Computed values

Q: What does HSE give for CsRbMgCrH₆ (space group P3m1, #156) (AFM stacking of FM (10-11) layers)?
A: The net magnetization is 0.00 μ_B/atom.

Q: What does PET-OMat-S (machine-learned potential) give for SnMn2SeS2 (space group C2/m) (remark: not the ground state; without LO-TO splitting)?
A: The highest-frequency Γ mode without LO–TO splitting is 330 cm-1.

In experiments on Cu2ZnSiSe4 (Pmn21), the band gap is 2.2 eV (orthorhombic, wurtzite-derived).
Task: estimate the SOGGA11-X result for Cu₂ZnSiSe₄ (copper zinc silicon selenide) (space group Pmn2₁, #31).
Answer: computed band-gap energy 3.65 eV

Task: estimate the r²SCAN result for Rh2AuGe (space group Fm-3m) (remark: doubtful: the cell is unstable against strain in DFT).
Answer: c11 245.2 GPa, c12 184.8 GPa and c44 -50.09 GPa

Q: What does HSE06+D3 give for C₇H₄Cl₂O (space group P2₁, #4) (+1.5% (001) biaxial strain) (remark: doubtful)?
A: The direction-averaged hole mass m_h (harmonic mean) is 3.091 m_0.

Q: What does r²SCAN give for Cd₈S₃O₂SeTe₂ (space group Pmm2, #25)?
A: The reflectance at 589 nm is 19.43 %, the refractive index at a wavelength of 589 nm is 2.545, the k at 589 nm is 0.260, the refractive index at a wavelength of 193 nm is 1.953 and the k at 193 nm is 1.809.

Task: estimate the GGA-PBEsol result for Nb₃In (space group Pm-3n, #223) (+2% (001) biaxial strain).
Answer: DOS within ~0.2 eV of E_F 1.524 states/eV per atom, energy relative to the unstrained structure 9.986 meV/atom and average in-plane stress (tensile positive) 4.751 GPa

Q: What does r²SCAN give for ZrSi (zirconium monosilicide) (space group Cmmm, #65) (in the NbSi lattice)?
A: The mean nearest-neighbour distance is 2.590 Å and the average Zr-site bond length (12 nearest neighbors) is 2.845 Å.

In the lab, Li2NbF6 (P-31m) shows a volume of 10.95 Å³/atom (diffraction).
Task: estimate the r²SCAN result for Li₂NbF₆ (space group P312, #149).
Answer: V/N 10.9 Å^3/atom

Task: estimate the HSE result for Cs₂SnF₆ (cesium hexafluorostannate(IV)) (space group Fm-3m, #225).
Answer: computed smallest direct gap 8.153 eV

Task: estimate the r²SCAN result for K₂MoOCl₅ (potassium pentachlorooxomolybdate(V)) (space group I4mm, #107) ([100] axis strained uniaxially by -2%).
Answer: direction-averaged hole mass m_h (harmonic mean) 2.066 m_0, maximum site-projected spin moment 0.877 μB, energy relative to the unstrained structure 0.868 meV/atom and uniaxial stress σ (positive in tension) -0.486 GPa

Task: estimate the vdW-DF2 result for ZnY₂GeN₄ (space group I-42m, #121).
Answer: electron band mass 0.21 m_0